Simulation summary

According to r2SCAN+rVV10, CuTeSBr (P21/c) has a total magnetic moment per atom of 0.0 μB/atom.

At the DFT (r2SCAN) level, Li₂NiAl₂O₅ (Cm) shows a total magnetic moment per atom of 0.2 μB/atom.

According to DFT (r2SCAN), CuNi(OH)2F2 (Fdd2) has an atomic volume of 9 Å³ per atom.

According to PBEsol, on the structure from r2SCAN, perovskite RbMnF₃ has an ε_∞ (PBEsol) of 2.77. In experiments on it, the electronic permittivity is 2.09 (single crystal, infrared reflectivity at room temperature).

At the DFT (r2SCAN) level, Li₂MgF₄ (I4/mmm) shows a total magnetic moment per atom of 0.0 μB/atom.

At the r2SCAN+U level, Ra₂CoPdO₄ (I4/mmm) shows a crystal density of 8.51 g/cm3 and an energy above the lowest-energy combination of other phases of 76 meV atom⁻¹.

At the r2SCAN+rVV10 level, spinel HgCr₂O₄ shows a formation enthalpy of -1.9 eV atom⁻¹.

According to r2SCAN+U+rVV10, Mn(HCO₃)₂ (Pbca) has a max. atomic moment of 4.23 μB, a volume magnetization μ_0M of 0.00 T and an energy by which FM order is favored over the best competing order of -8 meV per magnetic atom.

At the hybrid DFT (HSE06) level, antifluorite Cu2Se (Fm-3m) shows a total magnetic moment per atom of 0.0 μB/atom.

At the r2SCAN+rVV10 level, RbIn₃S₅ (P2/m) shows a formation enthalpy of -1.0 eV atom⁻¹.

At the DFT (r2SCAN) level, BeCN₂ (I4̄m2) shows a crystal density of 2.15 g/cm3, an energy above the lowest-energy combination of other phases of 57 meV atom⁻¹ and a cohesive energy per atom of 5.78 eV atom⁻¹.

At the hybrid DFT (HSE06) level, RbCuBr₄ (P2₁/c) shows a calculated energy band gap of 1.4 eV.

According to DFT (r2SCAN), Sr₄N₂Se (Cmcm) has a calculated energy band gap of 0.7 eV.

According to DFT (PBE), Ti₄NH₃ (Pm3̄m) has a total magnetic moment per atom of 0.0 μB/atom.

At the DFT (PBE) level, C40 VSi2 (P6422) shows an atomic volume of 13 Å³ per atom. Experiment gives it a volume of 12.82 Å³/atom (diffraction).

At the DD-RSH-CAM with spin-orbit coupling level, CaAg2GeS4 (Pmn21) shows a calculated energy band gap of 3.2 eV.